P4N4F8 (P21/c): theory against experiment

### Density
| source | value | notes |
|---|---|---|
| r²SCAN+rVV10 | 2.58 g/cm³ | calculated |
| measured | 2.18 g/cm³ | monoclinic, high-temperature form, X-ray |
| measured | 2.22 g/cm³ | monoclinic, single crystal, directly measured, not X-ray |
| measured | 2.239 g/cm³ | cyclic tetramer |
| measured | 2.2 g/cm³ | monoclinic, high-temperature form, pycnometry |

### Volume
| source | value | notes |
|---|---|---|
| r²SCAN+rVV10 | 13.37 Å³/atom | calculated |
| measured | 15.58 Å³/atom | diffraction |